Simulation summary

We ran r2SCAN+rVV10 on orthorhombic zinc germanium nitride (Pna21, No. 33) and found that its atomic volume is 11.3 Å³/atom. As measured, it has a volume of 11.40 Å³/atom (diffraction).
When In in dilute solid solution in monoclinic ordered Hf1.5Zr0.5N (C2/m, No. 12) is calculated with r2SCAN, the enthalpy of solution of In is 1.87 eV, the dissolution energy of indium at saturation is 2.88 eV and the ΔV_rel(In) is 1.5 Å³.
We ran r2SCAN+rVV10 on monoclinic Br5Na2Sb (C2, No. 5) and found that its mass per unit volume is 3.79 g/cm^3, its energy above the convex hull of competing phases is 50 meV per atom and its cohesive energy is 2.73 eV atom⁻¹.
We ran r2SCAN on Ti4GaAlN2 (P-6m2) and found that its formation energy per atom is -1.31 eV atom⁻¹.
When a neutral C vacancy (Vac_C) in rock-salt vanadium carbide (C-rich) is calculated with r2SCAN, the defect formation energy is -0.61 eV.
We ran r2SCAN+rVV10 on the (10-10) surface plane of trigonal Bi2Cl3Cs3I6 (P-3m1, No. 164) and found that its surface energy is 0.17 J m-2.
We ran HSE06 on orthorhombic As2BaZn2 and found that its calculated direct gap E_g^dir is 0.73 eV and its calculated band gap with SOC is 0.66 eV. When As2BaZn2 (tetragonal ThCr2Si2-type (beta), I4/mmm) is measured, the band gap is 0.23 eV (ceramic, four-probe dc conductivity).
When the (10-10) surface plane of hexagonal Bi2CoHf6 (P-62m, No. 189) (no spin) is calculated with r2SCAN, the surface energy is 1.33 J m-2.
We ran r2SCAN on the (101) surface plane of MnP-type platinum monogermanide (Pnma, No. 62) and found that its WF is 5.02 eV.
We ran r2SCAN on the (11-20) surface plane of rhombohedral Bi2O8Ra3 (R-3m, No. 166) and found that its surface energy is 0.66 J m-2.
When Cu2Ga2Te3Se (C2) is calculated with HSEsol, the calculated energy gap is 1.34 eV.
We ran HSE06 on tetragonal ordered Hg0.4Cd0.4Zn0.2Se (I-4m2, No. 119) and found that its calculated direct gap E_g^dir is 0.75 eV.
When orthorhombic Ca3O7Ti2 (Cmc21, No. 36) (gap: HSE06, wavelength: 589, thickness: 500) is calculated with r2SCAN, the calculated Kane energy at the minimum direct band gap is 0.02 eV.
When the (100) surface plane of cubic zirconium carbide is calculated with RPBE, the DFT-RPBE adsorption energy E_ad of molecularly adsorbed H2O is -0.34 eV.
We ran r2SCAN on cubic ordered Mg0.25Zn0.75Te (P-43m, No. 215) and found that its formation energy per atom is -0.68 eV atom⁻¹.
We ran r2SCAN on trigonal AlIr3Sc2 (P-3m1, No. 164) and found that its mass per unit volume is 12.42 g/cm^3, its energy above the convex hull of competing phases is 20 meV per atom, its cohesive energy is 6.59 eV atom⁻¹ and its density of states at the Fermi energy is 0.02 per eV per atom.